Calculations on MnCuCoNi5 (Pmmm) with PBEsol yield a ρ_calc of 9.166 g cm⁻³, an avg. NN distance r_NN of 2.458 Å, an a of 3.496 Å, a b-axis lattice constant of 4.929 Å, a unit-cell edge length c of 4.950 Å and an average Cu-site bond length (12 nearest neighbors) of 2.468 Å.
With PET-OMAD-S (machine-learned potential), we obtain for Cd3ZnS2Se2 (I4/mmm) a heat of formation of -0.48 eV/atom.
With PBE, we obtain for MoCrB4 (P6/mmm) a N(E) within ~0.4 eV of E_F of 0.452 states/eV per atom and a largest atomic spin magnetic moment of 1.940 Bohr magnetons.
With SevenNet-l3i5 (machine-learned potential), we obtain for trigonal intermetallic CaMg2Bi2 (P-3m1, trigonal) an arithmetic mean of the Voigt and Reuss shear moduli of 12.97 GPa, a Hill-averaged Young's modulus of 34.67 GPa, a second-order elastic constant C11 of 51.24 GPa, a second-order elastic constant C12 of 28.73 GPa, a second-order elastic constant C13 of 25.65 GPa and a second-order elastic constant C33 of 55.70 GPa.
With SevenNet-l3i5 (machine-learned potential), we obtain for Zr5Al2C3 (R-3m) (-1.5% biaxial strain in the (0001) plane) an average volume per atom of 16.4 Å³ per atom.
Calculations on tetragonal intermetallic PtNi3Al4 (P4/mmm, tetragonal) with PBE yield a N(E) within ~0.2 eV of E_F of 0.394 states/eV per atom.
With LDA, we obtain for tetragonal intermetallic BaAg3Ga4 (P4/mmm, tetragonal) (remark: doubtful: it includes the strain energy of another functional's geometry) a heat of formation of -0.17 eV/atom.
Calculations on hexagonal PtSTe (P-6m2, hexagonal) with PBE+D3(BJ) yield a DOS at the Fermi level of 0.587 states/eV per atom.
Calculations on Sc2InAlO6 (R3) (-1% biaxial strain in the (0001) plane) with PBEsol yield a strain energy of 2.975 meV/atom and an average in-plane stress (σ_xx + σ_yy)/2 (tensile > 0) of -4.105 GPa.
With PBE, we obtain for orthorhombic nickel cobalt silicide NiCo3Si8 (Cmmm, orthorhombic) ((010) plane strained biaxially by +1.6%, remaining dimensions unchanged) a N(E) within ~0.4 eV of E_F of 0.289 states/eV per atom, a strain energy of 7.335 meV/atom and an average in-plane stress (σ_xx + σ_yy)/2 (tensile > 0) of 5.545 GPa.
Calculations on trigonal potassium sodium chloride K2NaCl3 (P-3m1, trigonal) ((0001)-plane biaxial strain: -2.4%) with SevenNet-l3i5 (machine-learned potential) yield an average volume per atom of 28.2 Å³ per atom.
Calculations on hexagonal ZnW6SiSe6 (P-6, hexagonal) (under 6 GPa pressure) with PET-OMAD-S (machine-learned potential) yield an average volume per atom of 16.9 Å³ per atom.
With r²SCAN, we obtain for triclinic hafnium titanium zirconium oxide HfTiZr2O8 (P-1, triclinic) ((001)-plane biaxial strain: -3%) an a of 4.657 Å, a b-axis lattice constant of 5.558 Å, a unit-cell edge length c of 5.834 Å, a ρ_calc of 6.353 g cm⁻³, an avg. NN distance r_NN of 1.996 Å and a minimum distance from O to its nearest neighbors of 1.955 Å.
Calculations on cubic cadmium tellurate (F-43m, cubic) (under 1.5 GPa pressure) with r²SCAN yield an average volume per atom of 30.5 Å³ per atom.
Calculations on W2CAl (R-3m) with r²SCAN yield a heat of formation of 0.04 eV/atom.
With PBEsol, we obtain for hexagonal V6As5P (P-62m, hexagonal) (under 6 GPa pressure) a N(E) within ~0.4 eV of E_F of 0.637 states/eV per atom.
With PBE+U, we obtain for monoclinic lead manganese oxide PbMn3O7 (P21/m, monoclinic) a magnetic moment of 0.82 Bohr magnetons per atom.
With B3LYP, we obtain for monoclinic tungsten molybdenum oxide WMo3O12 (Pm, monoclinic) ((001)-plane biaxial strain: -2.4%) a computed minimum direct band gap of 3.513 eV.
Calculations on orthorhombic sodium molybdate (Cmcm, orthorhombic) with PBE yield an average volume per atom of 15.7 Å³ per atom. Measurements on Na2MoO4 (Fd-3m) find a volume of 13.50 Å³/atom (298 K, diffraction).
With PBE, we obtain for cubic aluminum chloride (Pm-3m, cubic) a relative total energy (R-3c phase taken as zero) of 144.0 meV/atom.
With PBE, we obtain for tetragonal barium dysprosium nickel sulfide BaDy2NiS5 (I4/mcm, tetragonal) an average volume per atom of 21.7 Å³ per atom.
Calculations on trigonal magnesium zinc oxide Mg3ZnO4 (P3m1, trigonal) with PBE+D3(BJ) yield a computed minimum direct band gap of 2.147 eV.
With LDA, we obtain for monoclinic TiSi2O6 (C2, monoclinic) a computed energy band gap of 4.25 eV.
Calculations on cubic aluminum antimonide (F-43m, cubic) (uniaxial strain ε = -1% along [111]) with GW (G₀W₀@PBE) (remark: doubtful: the k-points may have missed a band edge, or a crossing of bands) yield a computed energy band gap of 1.63 eV. Measurements on unstrained AlSb (F-43m) find a band gap of 1.6 eV.